Simulation summary

| formula | space group | system | theory | result | expt. |
|---|---|---|---|---|---|
| MgRhZn | Amm2 | - | r2SCAN meta-GGA | lattice constant a 4.268 Å; b 3.095 Å; cell parameter along the c axis 13.25 Å; ρ 7.311 g cm⁻³; average nearest-neighbour interatomic distance 2.645 Å; shortest center-to-vertex distance in the Zn coordination polyhedron 2.631 Å | - |
| MgYScPt2 | I-4m2 | +1.5% biaxial strain in the (001) plane | r2SCAN meta-GGA | lattice constant a 4.188 Å; cell parameter along the c axis 12.02 Å; ρ 8.637 g cm⁻³; average nearest-neighbour interatomic distance 2.779 Å; shortest center-to-vertex distance in the Y coordination polyhedron 3.241 Å; longest Y–neighbour distance in the first coordination sphere 3.241 Å | - |
| scandium niobium oxide ScNbO4 | C2/m | +0.8% biaxial strain in the (001) plane | HSE06 hybrid DFT | lattice constant a 12.95 Å; b 3.921 Å; cell parameter along the c axis 6.804 Å; ρ 4.062 g cm⁻³; average nearest-neighbour interatomic distance 1.927 Å; shortest center-to-vertex distance in the Nb coordination polyhedron 1.790 Å | - |
| BaCaBi2O4I2 | Amm2 | +3% biaxial strain in the (001) plane | r2SCAN meta-GGA | lattice constant a 5.945 Å; b 6.063 Å; cell parameter along the c axis 13.51 Å; ρ 6.226 g cm⁻³; average nearest-neighbour interatomic distance 2.571 Å; shortest center-to-vertex distance in the Bi coordination polyhedron 2.227 Å | - |
| indium aluminum nitride InAl2N3 | P-3m1 | at 1.5 GPa | r2SCAN meta-GGA | lattice constant a 2.995 Å; cell parameter along the c axis 7.439 Å; ρ 6.058 g cm⁻³; average nearest-neighbour interatomic distance 2.091 Å; shortest center-to-vertex distance in the In coordination polyhedron 2.264 Å; longest In–neighbour distance in the first coordination sphere 2.264 Å | - |
| La-Cu-In compound LaCuIn3 | Fmm2 | - | r2SCAN meta-GGA | lattice constant a 6.451 Å; b 6.461 Å; cell parameter along the c axis 11.48 Å; ρ 7.590 g cm⁻³; average nearest-neighbour interatomic distance 2.731 Å; mean interatomic distance between lanthanum and its 16 nearest neighbouring atoms 3.569 Å | - |
| lithium copper oxide Li5CuO4 | C2/m | -1.5% biaxial strain in the (100) plane | HSE06 hybrid DFT | lattice constant a 4.653 Å; b 9.008 Å; cell parameter along the c axis 4.521 Å; ρ 2.941 g cm⁻³; average nearest-neighbour interatomic distance 1.874 Å; shortest center-to-vertex distance in the O coordination polyhedron 1.833 Å | - |
| SrNiC | P42/mmc | - | r2SCAN meta-GGA | lattice constant a 3.629 Å; cell parameter along the c axis 8.119 Å; ρ 4.917 g cm⁻³; average nearest-neighbour interatomic distance 2.117 Å; mean interatomic distance between strontium and its 4 nearest neighbouring atoms 2.723 Å | - |
| tetragonal LaOF | P4/nmm | - | r2SCAN meta-GGA | lattice constant a 4.077 Å; cell parameter along the c axis 5.826 Å; ρ 5.965 g cm⁻³; average nearest-neighbour interatomic distance 2.472 Å; mean interatomic distance between lanthanum and its 8 nearest neighbouring atoms 2.511 Å | a = 4.091, c = 5.852 Å (diffraction); LaOF (CaF2 type, Fm-3m): density = 6 g/cm³ (X-ray density from lattice constants, X-ray diffraction) |
| HfZr2Co3Zn3In3 | Imm2 | +1.5% biaxial strain in the (001) plane | r2SCAN meta-GGA | lattice constant a 4.564 Å; b 13.68 Å; cell parameter along the c axis 6.221 Å; ρ 9.218 g cm⁻³; average nearest-neighbour interatomic distance 2.744 Å; shortest center-to-vertex distance in the Hf coordination polyhedron 2.728 Å | - |
| cesium zinc fluoride Cs2ZnF5 | P4/mmm | - | r2SCAN meta-GGA | lattice constant a 6.427 Å; cell parameter along the c axis 4.134 Å; ρ 4.144 g cm⁻³; average nearest-neighbour interatomic distance 2.216 Å; shortest center-to-vertex distance in the Cs coordination polyhedron 3.095 Å; longest Cs–neighbour distance in the first coordination sphere 3.213 Å | - |
| CaGa2SiN4 | I-42m | at 3 GPa | r2SCAN meta-GGA | lattice constant a 4.918 Å; cell parameter along the c axis 7.570 Å; ρ 4.783 g cm⁻³; average nearest-neighbour interatomic distance 1.865 Å; shortest center-to-vertex distance in the Ga coordination polyhedron 1.979 Å; longest Ga–neighbour distance in the first coordination sphere 1.979 Å | - |